Simulation summary

With r2SCAN meta-GGA, we obtain for Fr2Au2Tl (space group C2/c, No. 15) a cell volume per atom of 38.0 Å³/atom.
With r2SCAN meta-GGA, we obtain for inverse perovskite Sc3InC a cell volume per atom of 18.8 Å³/atom.
Calculations on K2Ce2PuSe6 (space group C2/m, No. 12) with r²SCAN+rVV10 yield a cell volume per atom of 32.7 Å³/atom.
With r²SCAN+U, we obtain for CuMnV4O12 (space group C2, No. 5) a cell volume per atom of 13.4 Å³/atom.
With r2SCAN meta-GGA, we obtain for V3Ni12Al (space group P-6m2, No. 187) a cell volume per atom of 10.9 Å³/atom.
Calculations on YPd3Au4 (space group I4/mmm, No. 139) with r2SCAN meta-GGA yield a cell volume per atom of 17.4 Å³/atom.
With r²SCAN+U, we obtain for TlCeNiF6 (space group P-31c, No. 163) a cell volume per atom of 18.8 Å³/atom.
Calculations on YbUTe4 (space group Imm2, No. 44) with r²SCAN+rVV10 yield a cell volume per atom of 30.4 Å³/atom.
With r2SCAN meta-GGA, we obtain for Y3IrPt2Sn3 (space group P-62m, No. 189) a cell volume per atom of 21.5 Å³/atom.
With r²SCAN+rVV10, we obtain for C12H21BrO3 (space group P-1, No. 2) a cell volume per atom of 8.4 Å³/atom.
With r²SCAN+rVV10, we obtain for C11H7ClN4O (space group P-1) a cell volume per atom of 10.5 Å³/atom. Experiment gives C11H7ClN4O (P-1) a volume of 10.91 Å³/atom (120 K, diffraction).
With r2SCAN meta-GGA, we obtain for Mg3TeO6 (space group R3, No. 146) a cell volume per atom of 10.6 Å³/atom.
Calculations on SrIrCl6 (space group C2/c, No. 15) with r²SCAN+rVV10 yield a cell volume per atom of 24.3 Å³/atom.
Calculations on Ba5Pt (space group Pmma, No. 51) with r2SCAN meta-GGA yield a cell volume per atom of 51.7 Å³/atom.
With r²SCAN+U, we obtain for Ni3O4 (space group C2/m, No. 12) a cell volume per atom of 9.8 Å³/atom.
Calculations on VCuZn (space group Cmme) with r2SCAN meta-GGA yield a cell volume per atom of 12.8 Å³/atom.